orthorhombic PbCsBr3 (Pnma), -2% uniaxial strain along [001]; MACE-MPA-0 (machine-learned potential); volume: 40.6 Å³/atom; vs measured: unstrained PbCsBr3 (Pnma): volume = 39.83 Å³/atom (diffraction)
IrCoW2 (Pmma), -1.5% biaxial strain in the (010) plane; DFT (PBEsol); volume: 13.6 Å³/atom
C2H12In2N2 (P21/c); MVS; theoretical band gap: 4.65 eV
wurtzite-derived Zn2PN3, -1.2% uniaxial strain along [100]; DD-r2SCANH; theoretical band gap: 4.67 eV; vs measured: Zn2PN3 (Cmc21): optical gap = 3.7 eV (at an unstated temperature, by diffuse reflectance spectroscopy, on a powder)
TiKRbCl6 (I-4), on the lattice of RbKZrCl6; DFT (r2SCAN); bulk modulus: 7 GPa
SnBa6O8 (Fm-3m); DFT (r2SCAN); energy of formation: -2.65 eV/atom
Sr3Sc2O7 (I4/mmm); DFT (r2SCAN); reflectance at 589 nm: 1.088 %; refractive index at 589 nm: 1.044; extinction coefficient at 589 nm: 0.210; refractive index at 193 nm: 2.459; extinction coefficient at 193 nm: 0.661
MgS2O7 (P-1); PET-OMat-S (machine-learned potential); volume: 14.2 Å³/atom
Al4AgGdGe2 (R-3m); SevenNet-l3i5 (machine-learned potential); shear modulus (Hill average): 17.68 GPa; Young's modulus (Hill average): 49.53 GPa; elastic constant C11: 110.7 GPa; elastic constant C12: 71.16 GPa; elastic constant C13: 67.62 GPa; elastic constant C33: 116.5 GPa
Cd5OTe4 (I-4m2); DFT (r2SCAN); volume: 30.2 Å³/atom
Ga3Al3S6TeSe2 (Cm), +2% biaxial strain in the (001) plane; PET-OMAD-S (machine-learned potential); volume: 23.5 Å³/atom
TaPd6Al (P4/mmm), -1% uniaxial strain along [001]; EAM (force field); volume: 15.4 Å³/atom
RhCrTe (Cmcm), at 4 GPa; r2SCAN+D3(BJ); volume: 18.4 Å³/atom
Bi4Cu2Mg2Ba3 (P-3m1), +2% biaxial strain in the (0001) plane, other dimensions held; DFT (r2SCAN) (remark: doubtful: the gap is so narrow that the bands may be crossed or inverted); theoretical band gap: 0.03 eV
thiourea (CH4N2S) (Pnma); HSE06+BSE; binding energy of the lowest direct exciton: 1.683 eV; energy of the lowest bright exciton: 3.634 eV; refractive index at 589 nm with excitons: 1.960
SnZnSeTe (Amm2); SCAN; density of states within about 0.2 eV of the Fermi level: 0.384 states/eV per atom; mean Fermi velocity: 6.849 10⁵ m/s